Compound & Symmetry & System & expt. & Functional & Volume [Å³ per atom] \\
\hline
cubic perovskite KSnI3 & Pm-3m, #221 & pressure: 4 GPa & - & DFT-r2SCAN & 41 \\
BAlN2 & P3m1, #156 & - & - & DFT-PBEsol & 8 \\
TaMo3N4 & P2/m, #10 & - & - & PET-MAD-S 1.6 (machine-learned potential) & 10 \\
YNi2B2Ge & I4/mmm, #139 & - & - & PET-OMat-S (machine-learned potential) & 13 \\
RuW7 & Im-3m, #229 & - & - & DFT-PBEsol & 15 \\
HfZrN2 & P-3m1, #164 & uniaxial [11-20] strain of -0.75% & - & DFT (LDA) & 11 \\
Mo2Se3Te & P-3m1, #164 & ordered, space group P-3m1, 6% unlike pairs & - & PBE+D3(BJ) & 21 \\
TaNbS5 & Pm & - & - & DFT-PBE & 25 \\
LaY & R3m & -1.5% biaxial strain in the (0001) plane & - & DFT-PBEsol & 32 \\
cubic SnTiO3 & Pm-3m & - & - & DFT-PBEsol & 12 \\
Ga2AlSb3 & Imm2, #44 & pressure: 4.5 GPa & - & PBE+D3(BJ) & 27 \\
HfGeSi4N8 & Pm, #6 & +2.4% isotropic strain within the (001) plane & - & DFT-PBEsol & 12 \\
rock-salt YSb & Fm-3m, #225 & pressure: 2 GPa & YSb (Fm-3m) at ambient pressure: volume = 29.28 Å³/atom (diffraction) & LAK & 30 \\
cubic perovskite PbSnO3 & Pm-3m & - & PbSnO3 (Fd-3m): volume = 15.39 Å³/atom (diffraction) & AM05 & 14 \\
NbGe2Sb & R3m, #160 & - & - & DFT-PBE & 22 \\
CuCo2AlO4 & C2/m, #12 & -0.75% isotropic strain within the (001) plane & - & DFT-PBE & 10 \\